{"formula": "Ga₂NbSbO₈", "sg": "Cm, No. 8", "xc": "MACE-MPA-0 (machine-learned potential)", "remark": "without LO-TO splitting", "maximum zone-center phonon frequency (no LO-TO splitting) [cm⁻¹]": 882}
{"formula": "tetragonal zirconium oxide", "case": "under 2.5 GPa", "xc": "GGA-PBEsol", "remark": "without LO-TO splitting", "maximum zone-center phonon frequency (no LO-TO splitting) [cm⁻¹]": 654, "expt.": "ZrO2 (tetragonal, P42/nmc) at ambient pressure: highest zone-centre phonon 648 cm⁻¹ (powder, Raman spectroscopy)"}
{"formula": "half-Heusler MgAuSn", "sg": "F4̄3m, No. 216", "xc": "GGA-PBE", "remark": "without LO-TO splitting", "maximum zone-center phonon frequency (no LO-TO splitting) [cm⁻¹]": 196}
{"formula": "Cd₃SeTe₂", "sg": "P3m1, No. 156", "case": "under 3 GPa", "xc": "PET-MAD-S 1.6 (machine-learned potential)", "remark": "without LO-TO splitting", "maximum zone-center phonon frequency (no LO-TO splitting) [cm⁻¹]": 193}
{"formula": "LaGaTe3", "sg": "P3m1", "xc": "PBE+D3(BJ)", "remark": "without LO-TO splitting", "maximum zone-center phonon frequency (no LO-TO splitting) [cm⁻¹]": 219}
{"formula": "gamma-indium sulphide", "sg": "P3̄m1, No. 164", "case": "+2% biaxial (0001) strain at constant perpendicular cell length", "xc": "PBE+D3(BJ)", "remark": "without LO-TO splitting", "maximum zone-center phonon frequency (no LO-TO splitting) [cm⁻¹]": 276, "expt.": "unstrained In2S3 (beta, I41/amd): highest zone-centre phonon 368 cm⁻¹ (300 K, Raman)"}
{"formula": "WC-type NbN", "sg": "P-6m2", "case": "+3.6% shear strain between [1-100] and [11-20]", "xc": "GGA-PBEsol", "remark": "without LO-TO splitting", "maximum zone-center phonon frequency (no LO-TO splitting) [cm⁻¹]": 547}
{"formula": "wolframite-type scandium orthotantalate", "xc": "r²SCAN", "remark": "without LO-TO splitting", "maximum zone-center phonon frequency (no LO-TO splitting) [cm⁻¹]": 831}
{"formula": "WCo", "sg": "P6̄m2, No. 187", "case": "at the lattice parameters of WRu", "xc": "GGA-PBEsol", "remark": "without LO-TO splitting", "maximum zone-center phonon frequency (no LO-TO splitting) [cm⁻¹]": 142}
{"formula": "Heusler YAu₂In", "sg": "Fm3̄m, No. 225", "xc": "GGA-PBEsol", "remark": "without LO-TO splitting", "maximum zone-center phonon frequency (no LO-TO splitting) [cm⁻¹]": 153}
{"formula": "Hg₄SSe₂Te", "sg": "P3m1, No. 156", "xc": "Stillinger-Weber (force field)", "remark": "without LO-TO splitting", "maximum zone-center phonon frequency (no LO-TO splitting) [cm⁻¹]": 330}
{"formula": "Mg2SSe", "sg": "R-3m", "xc": "GGA-PBEsol", "remark": "without LO-TO splitting", "maximum zone-center phonon frequency (no LO-TO splitting) [cm⁻¹]": 345}
{"formula": "naquite (iron monosilicide)", "xc": "GGA-PBEsol", "remark": "without LO-TO splitting", "maximum zone-center phonon frequency (no LO-TO splitting) [cm⁻¹]": 482, "expt.": "highest zone-centre phonon 436 cm⁻¹ (cubic B20, Raman scattering)"}
{"formula": "niobium disulphide", "case": "2D sheet", "xc": "r²SCAN", "remark": "without LO-TO splitting", "maximum zone-center phonon frequency (no LO-TO splitting) [cm⁻¹]": 387}
{"formula": "otavite (cadmium(II) carbonate)", "case": "+3% isotropic strain within the (0001) plane", "xc": "GGA-PBEsol", "remark": "without LO-TO splitting", "maximum zone-center phonon frequency (no LO-TO splitting) [cm⁻¹]": 1370, "expt.": "unstrained CdCO3 (R-3c): highest zone-centre phonon 1393 cm⁻¹ (powder, Raman at ambient conditions)"}
{"formula": "GeSi₃", "sg": "R3m, No. 160", "case": "+1.2% isotropic strain within the (0001) plane", "xc": "GFN1-xTB (tight binding)", "remark": "without LO-TO splitting", "maximum zone-center phonon frequency (no LO-TO splitting) [cm⁻¹]": 423, "expt.": "Si0.75Ge0.25 (diamond-type random alloy, Fd-3m): highest zone-centre phonon 502 cm⁻¹ (film, 300 K, Raman scattering)"}